1. TiSiC2 [R3m], +2% biaxial strain in the (0001) plane, other dimensions held: HSEsol calculated E_g 2.05 eV
2. InN: B3LYP calculated E_g 0.97 eV [experiment: band gap 0.7 eV (photoluminescence)]